Simulation summary

* calcium nickel palladium oxide Ca2NiPdO6 (space group C2/m, #12): r2SCAN meta-GGA shear modulus 93 GPa, E 236 GPa
* gamma-SmB3O6: r2SCAN meta-GGA volume per atom 8.6 Å³ per atom; vs experiment: SmB3O6 (C2/c): volume 10.00 Å³/atom (diffraction)
* ilmenite-type LiAsO3 (space group R-3, #148): r²SCAN+U magnetic moment per atom 0.00 μ_B/atom
* CdGe2I6 (space group R-3, #148): r²SCAN+rVV10 density ρ 5.27 g/cc, ΔE vs. competing phases 5 meV/atom, atomization energy per atom 2.46 eV per atom
* cesium platinum arsenide CsPt10As3 (space group Amm2, #38): r2SCAN meta-GGA formation enthalpy -0.27 eV per atom
* lanthanum titanium oxide La2Ti4O11 (space group R-3c, #167): r2SCAN meta-GGA bulk elastic modulus 180 GPa
* calcium lanthanum aluminum silicide CaLaAlSi2 (space group Pnma, #62): DFT (PBEsol) formation enthalpy -0.57 eV per atom
* scandium nitride Sc8N7 (space group Fm-3m, #225): r2SCAN meta-GGA bulk elastic modulus 190 GPa